First-principles data

Compound & Symmetry & System & Method & Remark & Volume [Å³ per atom] & expt. \\
\hline
InCuO & #95 & at 1.5 GPa & r²SCAN & - & 18 & - \\
In2Al2O3S3 & R3 & at 10 GPa & MACE-MPA-0 (machine-learned potential) & - & 13 & - \\
Ni$_3$Cu$_3$Sn$_2$ & #166 & - & GGA-PBE & - & 14 & - \\
chalcopyrite-type zinc tin antimonide & - & - & BLYP+D3 & - & 33 & - \\
HfZrCN & #160 & -2.25% biaxial strain in the (0001) plane & LDA & - & 11 & - \\
HfFeSe & F-43m & +2.4% uniaxial strain along [111] & GGA-PBEsol & - & 16 & - \\
HgBa2CoO4 & P4/mmm & - & SevenNet-l3i5 (machine-learned potential) & doubtful: it relaxed to a cell whose proportions differ from the given one's by over 8% & 19 & - \\
TaNbTiSi$_6$ & #3 & - & PET-OMat-S (machine-learned potential) & - & 15 & - \\
CsW$_2$O$_6$ & #227 & - & GGA-PBE & - & 16 & - \\
Pd$_3$Ru$_2$PtSi$_3$ & #38 & - & GGA-PBEsol & - & 14 & - \\
Fe$_8$Co$_5$Pd$_3$ & #35 & +1.5% biaxial strain in the (001) plane & EAM (force field) & doubtful: it relaxed to a cell whose proportions differ from the given one's by over 8% & 12 & - \\
W$_4$S$_7$Te & #8 & -1.6% uniaxial strain along [100] & PET-MAD-S 1.6+D3(BJ) (machine-learned potential) & - & 19 & - \\
K$_3$NaS$_2$O$_8$ & #164 & at 5 GPa & GGA-PBEsol & - & 13 & K3NaS2O8 (P-3m1) at ambient pressure: volume = 14.59 Å³/atom (diffraction) \\
HfTaNbC$_3$ & #107 & - & SevenNet-l3i5 (machine-learned potential) & - & 12 & - \\
Pb$_8$C$_7$Ge & #156 & at 4 GPa & rev-vdW-DF2 & - & 19 & - \\
Ti$_3$VC$_2$N$_2$ & #8 & -2.4% biaxial strain in the (001) plane & GFN1-xTB (tight binding) & - & 9 & - \\